Within DFT (PBEsol), N5Sc4Y (R-3m, #166) ((10-10) plane strained biaxially by -0.8%) is found to have an ε_zz (z normal to the (10-10) plane) of 0.403 %. Within r2SCAN meta-GGA, a sheet of GaSe is found to have an EA of 3.58 eV. Within DFT (PBE), Cu3Pt3Si2 (Pmmm, #47) is found to have a mean atomic volume of 13.6 Å3/atom. ferroelectric LiNbO3 (R3c) (-1.5% biaxial strain in the (10-10) plane) was studied in DFT-LDA, where its mean atomic volume equals 10.0 Å3/atom. In experiments on unstrained LiNbO3 (R3c), the volume is 10.62 Å³/atom (293 K, diffraction). Ba2O6SnTi (P4/mmm, #123) (6 GPa) was studied in r2SCAN meta-GGA, where its cell parameter a equals 4.029 Å, its lattice parameter c equals 8.027 Å, its mass density equals 6.845 g/cm3, its average nearest-neighbor distance equals 2.150 Å, its minimum first-shell coordination distance d_min of Sn equals 2.015 Å and its distance from tin to the furthest atom in its first coordination sphere equals 2.076 Å. Within AM05, PbSe2Zn (R-3m, #166) is found to have a mean atomic volume of 23.6 Å3/atom. Within DFT (PBEsol), AlSb (F-43m) (+2% biaxial strain in the (111) plane) is found to have a lowest q = 0 optical phonon frequency ν_opt (minus sign if imaginary) of 299.1 cm^-1. Within DFT (PBEsol), ilmenite-type MgGeO3 (R-3) is found to have a mass density of 4.908 g/cm3, an average nearest-neighbor distance of 1.904 Å, a cell parameter a of 4.965 Å, a lattice parameter c of 13.78 Å and a shortest interatomic distance involving Mg of 2.024 Å. As measured, MgGeO3 (R-3) has a density of 4.97 g/cm³ (ilmenite) and a = 4.936, c = 13.76 Å (ilmenite, high-pressure form). Within r2SCAN+D4, zinc-blende GaN (F-43m) (+2% biaxial strain in the (110) plane) is found to have an electron band mass of 0.16 mₑ. As measured, unstrained GaN (zincblende, F-43m) has an electron mass of 0.15 m_e (band edge). Bi2OSr4 (I4/mmm, #139) was studied in DFT (PBE), where its single-crystal elastic constant C33 equals 65.48 GPa, its single-crystal elastic constant C44 equals 21.14 GPa, its polycrystalline Poisson's ratio ν (Hill average) equals 0.229, its polycrystalline longitudinal sound velocity equals 3.522 km/s, its transverse acoustic velocity v_T in polycrystalline form equals 2.088 km/s and its Debye temperature from elastic constants equals 216.2 K. Within SevenNet-l3i5 (machine-learned potential), HfO6RuSr2 (I4/m, #87) is found to have a lowest q = 0 optical phonon frequency ν_opt (minus sign if imaginary) of -46.05 cm^-1. rutile HfO2 (P42/mnm) (-2% uniaxial strain along [100]) was studied in HSE06 hybrid DFT, where its computed direct band gap equals 5.709 eV. As measured, unstrained HfO2 (phase not stated) has a smallest direct gap of 5.9 eV.